According to PBEsol0, O3 Sr1 Ti1 [R3m, No. 160] has a theoretical band-gap energy of 4.30 eV. In the lab, O3 Sr1 Ti1 (Pm-3m) shows a band gap of 3.2 eV (powder, photoelectrochemical photocurrent spectrum).
At the GW (G₀W₀@PBE) level, S1 Sr2 Te1 [P4/mmm, No. 123] shows a theoretical band-gap energy of 2.98 eV.
At the PBE level, Al2 In1 O6 Sc1 [R3, No. 146] shows a theoretical band-gap energy of 3.39 eV.
According to HSE06@PBE, Ag2 C1 O3(001) surface [P2_1/m, No. 11] (t_film = 14.8 Å) has a theoretical band-gap energy of 2.13 eV. Experiment gives bulk Ag2 C1 O3 (monoclinic, P21/m) a band gap of 2.36 eV (powder, UV-vis diffuse reflectance).
According to HSE06, a 2D slab of 2H-WS2 (layer number N = 1) has a theoretical band-gap energy of 2.36 eV. In the lab, WS2 (monolayer, P63/mmc) shows an optical gap of 1.96 eV (monolayer, 300 K, photoluminescence).
At the SCAN level, antifluorite Li2Se(111) surface [Fm-3m, No. 225] (t_film = 10.3 Å) shows a theoretical band-gap energy of 3.77 eV.
According to LDA, a slab cut parallel to the (001) plane of Mg1 O1 (~8 Å thick, outermost Mg replaced by Cu) has a theoretical band-gap energy of 0.00 eV.
At the PBEsol level, a 2D slab of Ge3 Pb1 S1 Se2 Te1 shows a theoretical band-gap energy of 1.01 eV.
According to rev-vdW-DF2, Ag1 S3 Ta1(110) surface [Cmcm, No. 63] (t_film = 9.9 Å) has a theoretical band-gap energy of 0.24 eV.
At the revPBE level, Be2 S2 Te3 Zn3 [Cm, No. 8] shows a theoretical band-gap energy of 0.58 eV.
According to HSE06, wurtzite CdSe [P63mc] has a theoretical band-gap energy of 1.64 eV. Measurements on it find a band gap of 1.74 eV (300 K).
At the PW91 level, a slab cut parallel to the (001) plane of Al3 As2 Y2 (~14 Å thick, indexed on the ordered crystal's axes) shows a theoretical band-gap energy of 0.00 eV.
According to PBE, Si1 Sn1(11-20) surface [P3m1, No. 156] (H-terminated 6.4 Å slab) has a theoretical band-gap energy of 1.26 eV.
According to PBE, rutile WO2(110) surface (t_film = 10.5 Å) has a theoretical band-gap energy of 0.00 eV.
According to PBEsol, Ag2 Li2 Sc1(110) surface [C2/m, No. 12] (t_film = 3.5 Å) has a theoretical band-gap energy of 0.00 eV.
According to HSE06@PBE, clinopyroxene MgGeO3(001) surface (t_film = 10.3 Å) has a theoretical band-gap energy of 3.77 eV. In experiments on bulk MgGeO3 (Pbca), the optical gap is 5.68 eV (polycrystal, 295 K, diffuse reflectance).
At the HSE06@PBE level, Al1 Ga1 N2(11-20) surface [P3m1, No. 156] (t_film = 9.4 Å) shows a theoretical band-gap energy of 3.64 eV.
According to r2SCAN, Hf1 O5 W1 [Pm, No. 6] (remark: doubtful) has a theoretical band-gap energy of 1.11 eV.
According to HSE06, Nb1 Sc1 Si2(100) surface [Pmn2_1, No. 31] (t_film = 7.4 Å) has a theoretical band-gap energy of 0.00 eV.
According to r2SCAN+rVV10, a 2D slab of C1 Pb1 Si1 Te1 [R3m, No. 160] (number of layers: 2) has a theoretical band-gap energy of 0.25 eV.
At the SCAN level, Hf1 O4 Zr1(010) surface [Pc, No. 7] (t_film = 10.1 Å) shows a theoretical band-gap energy of 3.86 eV.
According to HSE06@PBE, Al1 As3 Ga3 Sb1(010) surface [Cm, No. 8] (t_film = 6.1 Å) has a theoretical band-gap energy of 0.64 eV.
According to BLYP, the (100) surface of Na5Cl3Br2 [C2/m] (13.6 Å film) has a theoretical band-gap energy of 4.70 eV.
According to r2SCAN, Al1 Sb1 has a theoretical band-gap energy of 1.52 eV. In the lab, it shows a band gap of 1.58 eV (sphalerite, 300 K, indirect).
According to r2SCAN+D3(BJ), Al2 Ga1 N4 Sc1 [Pm, No. 6] has a theoretical band-gap energy of 3.72 eV.
According to PBEsol, GaSb3SeTe5 [Pm] has a theoretical band-gap energy of 0.00 eV.
According to HSE06, BiSbSe3 [C2/m] (remark: doubtful: the step to a band edge, which was taken from another method's bands, may not hold here) has a theoretical band-gap energy of 0.51 eV.
According to HSE06@PBE, Cd2 S1 Se1 [Pmn2_1, No. 31] has a theoretical band-gap energy of 1.52 eV.
At the LDA level, a 2D slab of Bi2 Se1 Te2 [R3m, No. 160] (number of layers: 2) shows a theoretical band-gap energy of 0.48 eV. In experiments on bulk Bi2 Se1 Te2 (kawazulite, rhombohedral tetradymite-type, R-3m), the band gap is 0.3 eV (single crystal, 295 K, infrared reflectance with Kramers-Kronig analysis).
At the HSEsol level, fluorite ZrO2 shows a theoretical band-gap energy of 4.97 eV. When it is measured, the band gap is 5.8 eV (cubic fluorite, indirect).
According to PBE, Ga2 Rh1 Ru1(110) surface [Fm-3m, No. 225] (t_film = 10.6 Å) has a theoretical band-gap energy of 0.00 eV.
At the PBEsol level, Pt1 Si2 Zr1(100) surface [Pmn2_1, No. 31] (t_film = 6.1 Å) shows a theoretical band-gap energy of 0.00 eV.